DFT results

formula; symmetry; case; observed; theory; calculated band gap Eg [eV]
LaIr2As2; P4/nmm; (100) slab, film thickness 4.3 Å; -; PW91; 0.00
Pt3NiGe2Si2; Pm; -; -; DFT (PBEsol); 0.00
Si2P2O; Cmc2_1; (010) slab, film thickness 6.4 Å; -; PBE0@PBE; 2.55
Cd2ZnS2Se; Imm2; -; -; GLLB-SC; 1.91
InAlS3; Cm; ultrathin sheet, 2L; -; HSE06@PBE; 1.95
IrRhPd2; C2/m; (010) slab, film thickness 6.8 Å; -; DFT (PBEsol); 0.00
CaCd2P2; P-3m1; (11-20) slab, film thickness 6.5 Å; bulk CaCd2P2 (P-3m1): band gap = 1.58 eV (powder, photoluminescence); PBE0@PBE; 1.75
ordered Rb0.4K0.6Cl; C2/m; (010) slab, film thickness 5.3 Å; -; PBE0@PBE; 6.20
BaPb3; R-3m; (0001) slab, film thickness 14.2 Å; bulk BaPb3 (R-3m): band gap = 0 eV (a metal, no gap); DFT-LDA; 0.00
ZrMoTe8; P422; (100) slab, film thickness 19.7 Å; -; DFT (PBE); 0.00
ScAlO3; R3c; (11-20) slab, film thickness 10.1 Å; -; DFT (PBEsol); 3.90
CdFeBr4; -; sheet; -; DFT-LDA; 0.00
ordered InAs0.5Sb0.5; P3m1; (11-20) slab, film thickness 4.4 Å; InAs0.5Sb0.5 (alloy, zinc blende, F-43m): band gap = 0.11 eV (film, 5 K, magneto-infrared transmission); DFT (PBEsol); 1.49
CoFe; -; slab model of the (010) surface, approx. thickness: 12 Å, orientation: {110} (parent cubic basis), substitution: Mn for outermost Fe; -; DFT (PBE); 0.00
hexagonal La2O2S; -; (11-20) slab, film thickness 8.1 Å; -; PBE0@PBE; 4.50
4H-GaSe; -; -; GaSe (P63mc): band gap = 2.3 eV (film, 3 layers, 77 K, scanning tunnelling spectroscopy); PBE0@PBE; 2.16
TiGeO4; Cmmm; (010) slab, film thickness 13.0 Å; -; r2SCAN meta-GGA; 1.75
Ga2BAs3; Imm2; -; -; HSE06 hybrid DFT; 1.17
TiO2; Pnma; (010) slab, film thickness 7.4 Å; bulk TiO2 (phase not stated): band gap = 3.2 eV; HSE06 hybrid DFT; 4.98
rhombohedral MoS2; -; ultrathin sheet, 2L; -; PBE+D3(BJ); 1.19
Na4SrCaV8O24; P422; -; -; HSEsol; 4.34
BN; P-6m2; -; optical gap = 6.04 eV (deep-UV cryogenic micro-photoluminescence of the exciton); r2SCAN meta-GGA; 4.90
NaLaZr2O6; Cmmm; -; -; AM05+U; 2.61
AlInGa4As6; Cm; -; -; DFT-LDA; 0.47